DFT results

formula	space group	system	theory	result	experiment
half-Heusler yttrium platinum antimonide	-	-	DFT-HSE06	calculated energy gap 0.77 eV	band gap = 0.16 eV (high-temperature resistivity)
AlY5Sb6	R3	on the lattice of In5AlSb6	DFT-HSE06	calculated minimum direct energy gap 1.608 eV	-